DFT results

When Hg3SSeTe (space group Cm) is calculated with HISS+SOC, the volume is 29.1 Å³ per atom.
When cubic AlPtTi<sub>6</sub> (space group Pm-3) is calculated with r2SCAN meta-GGA, the volume is 16.2 Å³ per atom.
When monoclinic SnMgLi<sub>2</sub>Te<sub>4</sub> (space group P2/m) is calculated with HSE06 hybrid DFT, the volume is 26.4 Å³ per atom.
We ran r2SCAN meta-GGA on monoclinic Pt<sub>3</sub>Ru<sub>6</sub>NbTa<sub>2</sub> (space group C2/m) (under 6 GPa pressure) and found that its volume is 14.5 Å³ per atom.
When D022 Al<sub>3</sub>Ti is calculated with MACE-MPA-0 (machine-learned potential), the volume is 15.6 Å³ per atom.
We ran LAK on tetragonal AlBN<sub>2</sub> (space group P-4m2) (under 5 GPa pressure) and found that its volume is 8.0 Å³ per atom.
When cubic ZnSc<sub>3</sub>O (space group Pm-3m) is calculated with SevenNet-0 (machine-learned potential), the volume is 17.0 Å³ per atom.
We ran r2SCAN meta-GGA on tetragonal Al<sub>2</sub>ZnCu<sub>4</sub>Zr (space group P4/mmm) and found that its volume is 14.0 Å³ per atom.
When tetragonal ordered MgS<sub>0.4</sub>Te<sub>0.6</sub> (space group I-4m2) is calculated with DFT (PBEsol), the volume is 28.4 Å³ per atom.
We ran DFT-LDA on Si2CGe (space group P3m1) and found that its volume is 14.6 Å³ per atom.
When tetragonal CuAuTiHf (space group P4mm) is calculated with SevenNet-0 (machine-learned potential), the volume is 16.8 Å³ per atom.
When TaNbAsP (space group Pmm2) (-1% biaxial strain in the (001) plane) is calculated with DFT (PBEsol), the volume is 16.1 Å³ per atom.
We ran MACE-MPA-0 (machine-learned potential) on tetragonal RuCaO<sub>4</sub> (space group I4<sub>1</sub>/a) and found that its volume is 13.6 Å³ per atom.
We ran DFT (PBEsol) on orthorhombic CdCu<sub>2</sub>SiS<sub>4</sub> (space group Pmn2<sub>1</sub>) (under 7.5 GPa pressure) and found that its volume is 17.3 Å³ per atom. Experimentally, CdCu2SiS4 (Pmn21) at ambient pressure has a volume of 19.24 Å³/atom (diffraction).
We ran vdW-DF3-opt2 on orthorhombic AuLiS (space group Cmcm) and found that its volume is 19.5 Å³ per atom. When AuLiS (Fddd) is measured, the volume is 18.69 Å³/atom (153 K, diffraction).
When orthorhombic AlCu<sub>2</sub>Ag (space group Ama2) is calculated with DFT (PBEsol), the volume is 13.5 Å³ per atom.